First-principles data

rock-salt LaTe [Fm-3m], -1.5% biaxial strain in the (111) plane by r2SCAN => resistivity from phonons at 300 K (in the basal plane) 27.89 μΩ cm, resistivity from phonons at 300 K (along c) 26.86 μΩ cm, electron-phonon coupling constant λ 0.438, electrons' mean free path at 300 K 5.383 nm [experiment: unstrained LaTe (NaCl type, Fm-3m): resistivity = 50 μΩ cm]
WTiC [I-4m2] by PBEsol => resistivity from phonons at 300 K (in the basal plane) 43.54 μΩ cm, resistivity from phonons at 300 K (along c) 48.63 μΩ cm, electron-phonon coupling constant λ 0.391, electrons' mean free path at 300 K 3.654 nm
intermetallic Ru₂Ti₃ [I4/mmm, #139], cell parameters taken from Ru₂Al₃ by PBEsol => resistivity from phonons at 300 K (in the basal plane) 7.318 μΩ cm, resistivity from phonons at 300 K (along c) 26.18 μΩ cm, electron-phonon coupling constant λ 0.186, electrons' mean free path at 300 K 13.12 nm
rock-salt SnAs [Fm-3m], -1% uniaxial strain along [001] by r2SCAN => resistivity from phonons at 300 K (in the basal plane) 9.421 μΩ cm, resistivity from phonons at 300 K (along c) 8.248 μΩ cm, electron-phonon coupling constant λ 0.534, electrons' mean free path at 300 K 10.77 nm [experiment: unstrained SnAs (Fm-3m): resistivity = 50 μΩ cm (298 K), electron–phonon coupling constant = 0.66 (single crystal, by McMillan's formula, inverted McMillan equation from Tc and calorimetric Debye temperature)]
hcp osmium by r2SCAN => resistivity from phonons at 300 K (in the basal plane) 8.594 μΩ cm, resistivity from phonons at 300 K (along c) 5.697 μΩ cm, electron-phonon coupling constant λ 0.438, electrons' mean free path at 300 K 8.266 nm [experiment: resistivity = 9.5 μΩ cm (hexagonal, 298 K), resistivity = 9.09 μΩ cm (273 K), electron–phonon coupling constant = 0.39 (by McMillan's formula, from Tc and Debye temperature, mu* = 0.13)]
tantalum trialuminide [P4/mmm, #123] by PBEsol => resistivity from phonons at 300 K (in the basal plane) 11.11 μΩ cm, resistivity from phonons at 300 K (along c) 19.17 μΩ cm, electron-phonon coupling constant λ 0.391, electrons' mean free path at 300 K 9.530 nm [experiment: TaAl3 (I4/mmm): resistivity = 141.9 μΩ cm]
Ta [Im-3m], +1.5% biaxial strain in the (001) plane, other dimensions held by PBEsol => resistivity from phonons at 300 K (in the basal plane) 14.30 μΩ cm, resistivity from phonons at 300 K (along c) 13.84 μΩ cm, electron-phonon coupling constant λ 0.993, electrons' mean free path at 300 K 3.361 nm [experiment: unstrained Ta (Im-3m): resistivity = 13.5 μΩ cm (bulk), resistivity = 13.4 μΩ cm (293 K), electron–phonon coupling constant = 0.69 (empirical, from tunnelling, Tc and specific heat)]
yttrium hypocarbide [R3̄m, #166] by PBEsol => resistivity from phonons at 300 K (in the basal plane) 39.18 μΩ cm, resistivity from phonons at 300 K (along c) 104.7 μΩ cm, electron-phonon coupling constant λ 0.285, electrons' mean free path at 300 K 4.121 nm [experiment: resistivity = 217 μΩ cm (polycrystal, 300 K), resistivity = 446 μΩ cm (293 K)]
delta-Al₃Ni₂, under an applied pressure of 2 GPa by PBEsol => resistivity from phonons at 300 K (in the basal plane) 4.491 μΩ cm, resistivity from phonons at 300 K (along c) 6.329 μΩ cm, electron-phonon coupling constant λ 0.134, electrons' mean free path at 300 K 29.44 nm
palladium, +2.25% isotropic strain within the (001) plane by PBEsol => resistivity from phonons at 300 K (in the basal plane) 8.356 μΩ cm, resistivity from phonons at 300 K (along c) 8.965 μΩ cm, electron-phonon coupling constant λ 0.371, electrons' mean free path at 300 K 7.212 nm [experiment: unstrained Pd (fcc, Fm-3m): resistivity = 10.2 μΩ cm (298 K)]
aluminium, +1% strain applied along the [001] axis by r2SCAN => resistivity from phonons at 300 K (in the basal plane) 2.167 μΩ cm, resistivity from phonons at 300 K (along c) 2.148 μΩ cm, electron-phonon coupling constant λ 0.379, electrons' mean free path at 300 K 26.82 nm [experiment: unstrained Al (Fm-3m): resistivity = 2.8 μΩ cm (293 K), resistivity = 2.82 μΩ cm (300 K), electron–phonon coupling constant = 0.38 (by McMillan's formula)]
intermetallic TiCuAl₂ [P6̄m2, #187] by PBEsol (remark: doubtful) => resistivity from phonons at 300 K (in the basal plane) 13.20 μΩ cm, electron-phonon coupling constant λ 0.310
HfTaCN [P3m1] by r2SCAN => resistivity from phonons at 300 K (in the basal plane) 38.62 μΩ cm, resistivity from phonons at 300 K (along c) 19.27 μΩ cm, electron-phonon coupling constant λ 0.408, electrons' mean free path at 300 K 10.22 nm
ZrTaB2 [P4/mmm], on the lattice of ZrTaC2 by PBEsol => resistivity from phonons at 300 K (in the basal plane) 4.539 μΩ cm, resistivity from phonons at 300 K (along c) 4.447 μΩ cm, electron-phonon coupling constant λ 0.238, electrons' mean free path at 300 K 21.82 nm
Ti2GaC MAX phase [P63/mmc] by r2SCAN => resistivity from phonons at 300 K (in the basal plane) 10.57 μΩ cm, resistivity from phonons at 300 K (along c) 47.64 μΩ cm, electron-phonon coupling constant λ 0.184, electrons' mean free path at 300 K 12.07 nm
hcp elemental lithium [P6₃/mmc, #194] by PBEsol => resistivity from phonons at 300 K (in the basal plane) 9.962 μΩ cm, resistivity from phonons at 300 K (along c) 10.04 μΩ cm, electron-phonon coupling constant λ 0.365, electrons' mean free path at 300 K 10.37 nm [experiment: Li (Im-3m): resistivity = 8.55 μΩ cm (273 K, conductivity), resistivity = 8.47 μΩ cm (273 K, electrical conductivity); Li (phase not stated): electron–phonon coupling constant = 0.45 (point-contact (transport-like) lambda, free-electron model, point-contact spectroscopy)]
Ti₂AlC MAX phase [P6₃/mmc, #194] by r2SCAN => resistivity from phonons at 300 K (in the basal plane) 8.397 μΩ cm, resistivity from phonons at 300 K (along c) 32.25 μΩ cm, electron-phonon coupling constant λ 0.162, electrons' mean free path at 300 K 15.67 nm [experiment: resistivity = 36 μΩ cm (295 K), resistivity = 39 μΩ cm (300 K)]
rutile osmium(IV) oxide by PBEsol => resistivity from phonons at 300 K (in the basal plane) 28.94 μΩ cm, resistivity from phonons at 300 K (along c) 33.60 μΩ cm, electron-phonon coupling constant λ 0.520, electrons' mean free path at 300 K 6.682 nm [experiment: resistivity = 60 μΩ cm (300 K), resistivity = 16 μΩ cm (single crystal, 295 K)]
anti-CdI2-type ditantalum carbide, +2% strain applied along the [0001] axis by r2SCAN => resistivity from phonons at 300 K (in the basal plane) 16.89 μΩ cm, resistivity from phonons at 300 K (along c) 14.01 μΩ cm, electron-phonon coupling constant λ 0.210, electrons' mean free path at 300 K 16.32 nm [experiment: unstrained Ta2C (P-3m1): resistivity = 49 μΩ cm (293 K)]
hexagonal molybdenum monophosphide, under an applied pressure of 2 GPa by r2SCAN => resistivity from phonons at 300 K (in the basal plane) 12.13 μΩ cm, resistivity from phonons at 300 K (along c) 8.821 μΩ cm, electron-phonon coupling constant λ 0.276, electrons' mean free path at 300 K 10.95 nm
alpha-titanium by PBEsol => resistivity from phonons at 300 K (in the basal plane) 50.32 μΩ cm, resistivity from phonons at 300 K (along c) 48.82 μΩ cm, electron-phonon coupling constant λ 0.602, electrons' mean free path at 300 K 2.616 nm [experiment: resistivity = 45.35 μΩ cm (α, hexagonal close-packed, single crystal, in the basal plane, 298 K), resistivity = 48 μΩ cm (single crystal, along c, 273 K), electron–phonon coupling constant = 0.38 (by McMillan's formula, from Tc and Debye temperature, mu* = 0.13)]
ditantalum silicide [I4/mcm, #140] by PBEsol => resistivity from phonons at 300 K (in the basal plane) 45.14 μΩ cm, resistivity from phonons at 300 K (along c) 27.31 μΩ cm, electron-phonon coupling constant λ 0.370, electrons' mean free path at 300 K 5.305 nm [experiment: resistivity = 124 μΩ cm (C16), resistivity = 124 μΩ cm (293 K)]
fcc lanthanum metal [Fm3̄m, #225], +1% isotropic strain within the (001) plane by PBEsol (remark: doubtful) => resistivity from phonons at 300 K (in the basal plane) 92.00 μΩ cm, resistivity from phonons at 300 K (along c) 92.49 μΩ cm, electron-phonon coupling constant λ 3.105, electrons' mean free path at 300 K 0.853 nm [experiment: unstrained La (fcc, Fm-3m): resistivity = 65 μΩ cm (273.15 K, ideal resistivity, impurity part subtracted); unstrained La (α, P63/mmc): electron–phonon coupling constant = 0.76]
CsCl-type YZn, +1.5% strain applied along the [001] axis by r2SCAN => resistivity from phonons at 300 K (in the basal plane) 43.22 μΩ cm, resistivity from phonons at 300 K (along c) 36.51 μΩ cm, electron-phonon coupling constant λ 0.566, electrons' mean free path at 300 K 3.073 nm [experiment: unstrained YZn (β' (ordered beta-brass type), Pm-3m): resistivity = 30 μΩ cm (single crystal, 298 K, approximate value)]
niccolite (nickel monoarsenide), +2% biaxial strain parallel to (0001), zero out-of-plane strain by PBEsol => resistivity from phonons at 300 K (in the basal plane) 18.93 μΩ cm, resistivity from phonons at 300 K (along c) 21.49 μΩ cm, electron-phonon coupling constant λ 0.654, electrons' mean free path at 300 K 4.590 nm [experiment: unstrained NiAs (P63/mmc): resistivity = 34 μΩ cm (powder, 300 K, four-lead)]
WVC (tungsten vanadium carbide) [I4̄m2, #119] by PBEsol => resistivity from phonons at 300 K (in the basal plane) 32.67 μΩ cm, resistivity from phonons at 300 K (along c) 117.9 μΩ cm, electron-phonon coupling constant λ 0.575, electrons' mean free path at 300 K 2.867 nm, lowest optical phonon at the zone centre (negative if imaginary) 125.0 cm⁻¹
iridium, +3% isotropic strain within the (001) plane by r2SCAN => resistivity from phonons at 300 K (in the basal plane) 6.149 μΩ cm, resistivity from phonons at 300 K (along c) 6.579 μΩ cm, electron-phonon coupling constant λ 0.527, electrons' mean free path at 300 K 6.549 nm [experiment: unstrained Ir (Fm-3m): resistivity = 5.3 μΩ cm (293 K), resistivity = 5.3 μΩ cm (298 K, near room temperature), electron–phonon coupling constant = 0.34 (by McMillan's formula, from Tc and Debye temperature with mu* = 0.13)]
intermetallic AgAu₃ [P3̄m1, #164] by r2SCAN => resistivity from phonons at 300 K (in the basal plane) 2.842 μΩ cm, resistivity from phonons at 300 K (along c) 4.695 μΩ cm, electron-phonon coupling constant λ 0.221, electrons' mean free path at 300 K 28.75 nm
NiAs-type PtSb [P63/mmc] by PBEsol => resistivity from phonons at 300 K (in the basal plane) 15.66 μΩ cm, resistivity from phonons at 300 K (along c) 20.64 μΩ cm, electron-phonon coupling constant λ 0.615, electrons' mean free path at 300 K 6.695 nm
famatinite Cu3SbS4 [I-42m], at 12 GPa by PBEsol (remark: doubtful) => resistivity from phonons at 300 K (in the basal plane) 119.0 μΩ cm, resistivity from phonons at 300 K (along c) 174.7 μΩ cm, electron-phonon coupling constant λ 0.294, electrons' mean free path at 300 K 6.718 nm
intermetallic Ru₃Cu [P6̄m2, #187] by r2SCAN => resistivity from phonons at 300 K (in the basal plane) 9.086 μΩ cm, resistivity from phonons at 300 K (along c) 14.32 μΩ cm, electron-phonon coupling constant λ 0.390, electrons' mean free path at 300 K 7.032 nm
TiZr2N3 [P-3m1] by PBEsol => resistivity from phonons at 300 K (in the basal plane) 17.41 μΩ cm, resistivity from phonons at 300 K (along c) 15.09 μΩ cm, electron-phonon coupling constant λ 0.689, electrons' mean free path at 300 K 4.965 nm